Calculated properties

| formula | symmetry | case | functional | result | experimental value |
|---|---|---|---|---|---|
| Pd2Au2In3Sn | Amm2 | ε_[001] = -1.2%, uniaxial | LDA | unit cell dimension a 4.278 Å; b lattice parameter 6.863 Å; c 20.55 Å; calculated density 11.78 g/cc; average distance from each atom to its closest neighbor 2.737 Å; minimum distance from In to its nearest neighbors 2.732 Å | - |
| Ga2Se3 | R-3c | at 1 GPa | PBEsol | unit cell dimension a 6.458 Å; c 17.44 Å; calculated density 5.954 g/cc; average distance from each atom to its closest neighbor 2.515 Å; minimum distance from Ga to its nearest neighbors 2.515 Å; longest Ga–neighbour distance in the first coordination sphere 2.658 Å | - |
| TiWCP | P-6m2 | ε_[0001] = +1%, uniaxial | PBE | unit cell dimension a 3.176 Å; c 11.54 Å; calculated density 9.049 g/cc; average distance from each atom to its closest neighbor 2.253 Å; minimum distance from C to its nearest neighbors 2.159 Å; longest C–neighbour distance in the first coordination sphere 2.167 Å | - |
| SrPbHf2O6 | Pmm2 | -3% equibiaxial strain in (001) | PBE | unit cell dimension a 4.016 Å; b lattice parameter 8.051 Å; c 4.368 Å; calculated density 8.791 g/cc; average distance from each atom to its closest neighbor 2.124 Å; minimum distance from Sr to its nearest neighbors 2.640 Å | - |
| Ta2O5 (ditantalum pentoxide) | Pmm2 | ε_[001] = +1%, uniaxial | r²SCAN | unit cell dimension a 3.833 Å; b lattice parameter 7.294 Å; c 6.260 Å; calculated density 8.386 g/cc; average distance from each atom to its closest neighbor 1.936 Å; minimum distance from Ta to its nearest neighbors 1.922 Å | unstrained Ta2O5 (phase not stated): density 8.2 g/cm³ (printed as specific gravity) |
| Ba2BiVO6 | I4/m | - | PBEsol | unit cell dimension a 5.896 Å; c 8.410 Å; calculated density 7.163 g/cc; average distance from each atom to its closest neighbor 2.114 Å | - |
| ordered Ta0.5Nb0.5Al5 | P312 | +0.75% equibiaxial strain in (0001) | PBE | unit cell dimension a 5.048 Å; c 8.976 Å; calculated density 4.557 g/cc; average distance from each atom to its closest neighbor 2.800 Å; minimum distance from Al to its nearest neighbors 2.795 Å; longest Al–neighbour distance in the first coordination sphere 2.967 Å | - |
| CaCrSi | P63/mmc | - | PBE | unit cell dimension a 4.354 Å; c 23.76 Å | - |
| ordered W0.5Mo0.5SeTe | - | 2D sheet | PBEsol | unit cell dimension a 3.330 Å; b lattice parameter 6.082 Å; average distance from each atom to its closest neighbor 2.598 Å; thickness between the outermost atoms 3.937 Å | - |
| Pb3ZrTi2O9 | Cmmm | under an applied pressure of 3 GPa | r²SCAN | unit cell dimension a 5.647 Å; b lattice parameter 16.92 Å; c 4.016 Å; calculated density 8.244 g/cc; average distance from each atom to its closest neighbor 2.089 Å; minimum distance from Pb to its nearest neighbors 2.533 Å | - |
| ordered ScIn0.5Ga0.5O3 | R3 | ε_[0001] = -1%, uniaxial | PBEsol | unit cell dimension a 5.276 Å; c 14.02 Å; calculated density 5.461 g/cc; average distance from each atom to its closest neighbor 2.013 Å; minimum distance from O to its nearest neighbors 1.957 Å; longest O–neighbour distance in the first coordination sphere 2.263 Å | - |
| Cs2MnV4O13 | I4mm | - | PBE+U | unit cell dimension a 7.935 Å; c 12.44 Å | - |
| WNbS3Te | P-6m2 | ε_[11-20] = -0.8%, uniaxial | PBE+D3(BJ) | unit cell dimension a 3.247 Å; c 25.40 Å; calculated density 7.207 g/cc; average distance from each atom to its closest neighbor 2.524 Å; minimum distance from Nb to its nearest neighbors 2.450 Å; longest Nb–neighbour distance in the first coordination sphere 2.806 Å | - |
| Sn2CSi5 | Cmm2 | - | r²SCAN | unit cell dimension a 7.618 Å; b lattice parameter 7.763 Å; c 5.512 Å; calculated density 3.971 g/cc; average distance from each atom to its closest neighbor 2.215 Å; minimum distance from Sn to its nearest neighbors 2.298 Å | - |
| ordered AlTe0.25Se0.25S0.5 | P3m1 | +1% equibiaxial strain in (0001) | PBE+D3(BJ) | unit cell dimension a 3.762 Å; c 16.05 Å; calculated density 3.197 g/cc; average distance from each atom to its closest neighbor 2.448 Å; minimum distance from Al to its nearest neighbors 2.373 Å; longest Al–neighbour distance in the first coordination sphere 2.602 Å | - |
| Mo5B2Si | I4/mcm | - | r²SCAN | unit cell dimension a 6.030 Å; c 11.10 Å; calculated density 8.714 g/cc; average distance from each atom to its closest neighbor 2.296 Å; minimum distance from Si to its nearest neighbors 2.568 Å; longest Si–neighbour distance in the first coordination sphere 2.775 Å | a = 6.013, c = 11.032 Å (diffraction), density 8.81 g/cm³ (T2) |